Q: What does DFT-PBEsol give for YInF6 (Fm-3m, cubic)?
A: The average volume per atom is 18.9 Å3/atom.

Q: What does DFT-PBEsol give for Mg2ScPd3 (P4/mmm, tetragonal)?
A: The formation energy is -0.78 eV per atom.

Q: What does DFT-r2SCAN give for SnSi4Ge2C (Pm, monoclinic) (+2% biaxial strain in the (001) plane, other dimensions held)?
A: The computed Eg is 0.00 eV.

Task: estimate the DFT-r2SCAN result for ordered Mg0.6Cd0.4O (Immm, orthorhombic).
Answer: average volume per atom 10.9 Å3/atom

Q: What does DFT-r2SCAN give for GaAlB3N5 (R3m, rhombohedral) (+1.5% biaxial strain in the (0001) plane, other dimensions held)?
A: The energy difference ΔE with respect to the unstrained lattice is 7.103 meV per atom and the average of the two in-plane principal stresses (tension taken as positive) is 9.344 GPa.

Task: estimate the r2SCAN+D3(BJ) result for TaPt2S3Se3 (P3m1, trigonal) (-0.8% uniaxial strain along [1-100]).
Answer: lowest zone-centre optic mode frequency (negative when imaginary) 21.48 1/cm

Measurements on unstrained ZnSe (F-43m) find a refractive index of 2.4 (infrared). Measurements on unstrained ZnSe (zincblende, F-43m) find an electronic permittivity of 6.1.
Task: estimate the LDA+U result for zinc-blende ZnSe (F-43m, cubic) (+2.25% uniaxial strain along [110], other dimensions held).
Answer: lowest zone-centre optic mode frequency (negative when imaginary) 209.4 1/cm, mean clamped-ion dielectric constant 7.025 and orientationally averaged refractive index in the long-wavelength limit 2.651

When unstrained Si (Fd-3m) is measured, the volume is 20.02 Å³/atom (298 K, diffraction).
Q: What does DFT-PBEsol give for lonsdaleite Si (+1% biaxial strain in the (11-20) plane)?
A: The average volume per atom is 20.3 Å3/atom.